First-principles data

Crystal  Space group  Case  Theory  Remark  Result  experiment
Sr3Ni  P6_322  -  r2SCAN+rVV10  -  E_form 0.06 eV atom⁻¹  -
copper disulfide  R-3m  -  r2SCAN  -  average volume per atom 17.2 Å³/atom  CuS2 (P21): volume 15.46 Å³/atom (293 K, diffraction)
Ruddlesden-Popper Ba2ZrO4  I4/mmm  -  HSE06  -  calculated band gap 4.63 eV  -
RhPt2B(100) surface  Pmmn  6.9 Å thick film  PBEsol  -  specific surface energy 2.41 J/m²  -
MgCu2In  P63/mmc  -  r2SCAN  -  unit-cell edge length a 4.357 Å; c 8.026 Å  -
CaBiTe2Br  C2/m  -  PET-OMat-S+D3(BJ) (machine-learned potential)  -  average volume per atom 34.8 Å³/atom  -
shandite Co3Sn2Se2  R-3m  neutral Co on the Se site, 28-atom host supercell  PBEsol  -  electronic DOS in a window of about ±0.4 eV centered on the Fermi energy 0.769 states/eV per atom; spin polarization near the Fermi level -6.68 %; maximum local spin moment 1.142 Bohr magnetons  -
BaAlBO3F2  P63/m  -  SG4  -  calculated largest gap near E_F 6.277 eV; calculated HOMO-LUMO gap 6.277 eV  BaAlBO3F2 (P-62c): optical gap 7.52 eV (UV absorption edge)
Sb4Te3  R-3m  -  HSE06  -  calculated HOMO-LUMO gap 0.026 eV  -
LiUN2  I4_1/amd  Y dopant on a U site, with 12.5% yttrium  PBEsol  -  electronic DOS in a window of about ±0.4 eV centered on the Fermi energy 0.851 states/eV per atom; spin polarization near the Fermi level 50.95 %; total spin magnetic moment of the cell 4.998 Bohr magnetons; maximum local spin moment 0.754 Bohr magnetons  -
Be2Zn5Hg3Te10  Pm  -  WC  doubtful: it includes the strain energy of another functional's geometry  E_form -0.26 eV atom⁻¹  -
HfTi2NbN4  Cmmm  B dopant on a N site (next to 2 Hf, 2 Nb and 2 Ti), 1 out of 16  r2SCAN  -  unit-cell edge length a 6.217 Å; unit-cell parameter b 8.728 Å; c 3.105 Å; average distance from the impurity site to the 6 nearest atoms 2.174 Å; relative change in mean atomic volume 1.094 %  -